With DFT-r2SCAN, we obtain for LaCo2P (space group Cmmm) (no spin) a density of states N(E) averaged over approximately EF ± 0.4 eV of 0.717 states/eV per atom. With DFT-PBEsol, we obtain for CuNiO2 (space group C2/m, no. 12) (++− spin pattern) a calculated electronic band gap of 0.00 eV. In experiments on CuNiO2 (phase not stated), the band gap is 2.4 eV (sol-gel film on p-Si). With WC, we obtain for CaGe4O9 (space group C2) (remark: doubtful: the differences between the cells may be largely numerical noise or rounding) an electron effective mass of 0.35 mₑ. Calculations on BaSrAu2Sn (space group Imm2, no. 44) (Imm2 ordering, 47% unlike pairs) with rev-vdW-DF2 (remark: doubtful: it includes the strain energy of another functional's geometry) yield a total energy with respect to the Imm2 configuration with 100% unlike-atom pairs of -3.414 meV atom⁻¹. Calculations on Ta4Se3S5 (space group Cm, no. 8) (Cm ordering, 50% unlike pairs) with TM (remark: doubtful: it includes the strain energy of another functional's geometry) yield an enthalpy of formation of -1.01 eV atom⁻¹. Calculations on α-BaCu2Se2 (biaxially strained by +2.4% in the (001) plane) with M06-HF yield a calculated Eg (direct) of 6.925 eV. Experimentally, unstrained BaCu2Se2 (Pnma) has a band gap of 1.63 eV (diffuse reflectance). With DFT-HSE06, we obtain for carbon diselenide (space group Cmce, no. 64) a calculated Eg (direct) of 2.812 eV. With DFT-PBEsol, we obtain for Pb4Zr3O10 (space group I4/mmm, no. 139) (in the Ba4Zr3O10 lattice) a calculated electronic band gap of 2.07 eV. With BEEF-vdW, we obtain for Y2ScNi9 (space group R-3m, no. 166) (under 4.5 GPa) a density of states N(E) averaged over approximately EF ± 0.4 eV of 0.954 states/eV per atom, an electron spin polarization in an energy window around EF of -4.05 % and a highest spin magnetic moment among all atomic sites of 0.052 μ_B. Calculations on NdPd2Ge2 (space group I4/mmm, no. 139) with DFT-HSE06 yield a calculated electronic band gap of 0.00 eV. With DFT-PBEsol, we obtain for MnNiS2O8 (space group P-3m1) a wavenumber of the lowest-lying optical phonon at the Brillouin zone centre (negative if imaginary) of 24.35 cm^-1. Calculations on Sr4In2Ag6Sn3Ge5 (space group Fmm2) with DFT-HSE06 yield a density of states N(E) averaged over approximately EF ± 0.4 eV of 0.222 states/eV per atom.